Computed values

Q: What does LDA give for trigonal barium disilicide (P-3m1)?
A: The mean density of states in a window of roughly ±0.2 eV centred on EF is 0.372 states/eV per atom and the average band velocity magnitude at EF is 5.796 10⁵ m/s.

Task: estimate the PBEsol result for ordered Hf0.5Ti0.5B2 (Pmmm).
Answer: mean density of states in a window of roughly ±0.2 eV centred on EF 0.120 states/eV per atom, isotropic shear modulus μ (Hill approximation) 258.2 GPa, VRH-averaged elastic modulus E 582.6 GPa, directionally averaged bare plasma frequency 3.956 eV, ρ × λ (directional average) 22.92 10⁻¹⁶ Ω m² and ν_VRH 0.128

Task: estimate the AM05 result for intermetallic YPt4CuGa2 (P4/mmm).
Answer: mean density of states in a window of roughly ±0.2 eV centred on EF 0.415 states/eV per atom

Q: What does LDA give for CaZn2GaSi (I-4m2) (on the lattice of CaZn2AlSi)?
A: The mean density of states in a window of roughly ±0.2 eV centred on EF is 0.188 states/eV per atom.

Q: What does WC give for intermetallic Sc2Pd4ZnGa (P4/mmm)?
A: The mean density of states in a window of roughly ±0.2 eV centred on EF is 0.546 states/eV per atom.

Q: What does rVV10+SOC give for MoHf2S6 (R-3)?
A: The mean density of states in a window of roughly ±0.2 eV centred on EF is 0.399 states/eV per atom, the largest atomic spin magnetic moment is 1.498 μ_B and the maximum absolute local orbital moment is 0.057 μ_B.

Q: What does rMS-RPBEl give for intermetallic MgNiIn (I4mm) (on the lattice of MgPtIn)?
A: The mean density of states in a window of roughly ±0.2 eV centred on EF is 0.448 states/eV per atom and the average band velocity magnitude at EF is 6.345 10⁵ m/s.

Task: estimate the HISS result for intermetallic Ag2In (Cmcm) (+1.5% biaxial strain in the (001) plane).
Answer: mean density of states in a window of roughly ±0.2 eV centred on EF 0.235 states/eV per atom and average in-plane stress (tensile positive) 1.725 GPa

Q: What does OFR2 give for delta-tungsten carbide?
A: The mean density of states in a window of roughly ±0.2 eV centred on EF is 0.144 states/eV per atom.

Q: What does PBEsol give for Ba2MgIn3 (Cm)?
A: The mean density of states in a window of roughly ±0.2 eV centred on EF is 0.572 states/eV per atom, the isotropic shear modulus μ (Hill approximation) is 20.61 GPa, the VRH-averaged elastic modulus E is 51.14 GPa, the directionally averaged bare plasma frequency is 2.611 eV, the ρ × λ (directional average) is 29.70 10⁻¹⁶ Ω m² and the ν_VRH is 0.241.

Q: What does LDA give for intermetallic TiCoAgCu (P4mm) (at 6 GPa)?
A: The mean density of states in a window of roughly ±0.2 eV centred on EF is 0.870 states/eV per atom and the average band velocity magnitude at EF is 2.319 10⁵ m/s.

Q: What does TPSS give for VSn2Se4Te2 (C2/m) (on the lattice of VPt2Se4Te2)?
A: The mean density of states in a window of roughly ±0.2 eV centred on EF is 0.555 states/eV per atom, the spin polarisation in the vicinity of the Fermi level is 28.91 % and the largest atomic spin magnetic moment is 1.584 μ_B.

Q: What does LDA give for intermetallic Zr2AgAl2 (P4/mbm)?
A: The mean density of states in a window of roughly ±0.2 eV centred on EF is 0.456 states/eV per atom.

Task: estimate the r²SCAN result for Ni2Si (P4/nmm) (remark: doubtful: the average over energy may be far from the value at the Fermi level itself, and can even change the other way).
Answer: mean density of states in a window of roughly ±0.2 eV centred on EF 0.195 states/eV per atom

Task: estimate the HSE06 result for Ca2Pt3Ag (R-3m).
Answer: mean density of states in a window of roughly ±0.2 eV centred on EF 0.423 states/eV per atom, isotropic shear modulus μ (Hill approximation) 47.82 GPa, VRH-averaged elastic modulus E 126.1 GPa, stiffness matrix element C11 200.0 GPa, stiffness matrix element C12 83.55 GPa and stiffness matrix element C13 75.30 GPa

Task: estimate the SOGGA result for B2 AuMg (Pm-3m) (+0.75% biaxial strain in the (001) plane).
Answer: mean density of states in a window of roughly ±0.2 eV centred on EF 0.280 states/eV per atom, average band velocity magnitude at EF 13.39 10⁵ m/s, total energy per atom referenced to zero strain 0.174 meV/atom and average in-plane stress (tensile positive) 0.292 GPa

Q: What does SCAN+rVV10 give for InAl3N3As (R3m)?
A: The mean density of states in a window of roughly ±0.2 eV centred on EF is 0.130 states/eV per atom.

Task: estimate the MS0 result for Ti2AgAl3 (P3m1).
Answer: mean density of states in a window of roughly ±0.2 eV centred on EF 0.608 states/eV per atom

Q: What does WC give for intermetallic TiAgCu4 (F-43m)?
A: The mean density of states in a window of roughly ±0.2 eV centred on EF is 0.686 states/eV per atom.

Task: estimate the r²SCAN+rVV10 result for L12 trinickel aluminide (+1.2% biaxial strain in the (110) plane).
Answer: mean density of states in a window of roughly ±0.2 eV centred on EF 0.592 states/eV per atom, average band velocity magnitude at EF 3.059 10⁵ m/s, spin polarisation in the vicinity of the Fermi level -63.64 % and largest atomic spin magnetic moment 0.333 μ_B
In experiments on unstrained Ni3Al (cubic Cu3Au type (L1_2), Pm-3m), the ordered moment is 0.075 μB (for Ni, magnetisation).

Task: estimate the BLYP result for Al2B (R-3m).
Answer: mean density of states in a window of roughly ±0.2 eV centred on EF 0.281 states/eV per atom

Task: estimate the PBEsol result for intermetallic HfRhAu2 (P4/mmm).
Answer: mean density of states in a window of roughly ±0.2 eV centred on EF 0.844 states/eV per atom, average band velocity magnitude at EF 2.683 10⁵ m/s, isotropic shear modulus μ (Hill approximation) 52.29 GPa, VRH-averaged elastic modulus E 144.3 GPa, stiffness matrix element C11 269.3 GPa and stiffness matrix element C12 155.5 GPa

Task: estimate the r²SCAN result for LuIr (P63/mmc).
Answer: mean density of states in a window of roughly ±0.2 eV centred on EF 0.927 states/eV per atom and average band velocity magnitude at EF 3.556 10⁵ m/s

Task: estimate the TPSS result for intermetallic Pd3In (Pm-3m) (-1% uniaxial strain along [001]).
Answer: mean density of states in a window of roughly ±0.2 eV centred on EF 0.814 states/eV per atom, average band velocity magnitude at EF 3.527 10⁵ m/s, total energy per atom referenced to zero strain 0.231 meV/atom and longitudinal stress in uniaxial tension (+) or compression (−) -0.438 GPa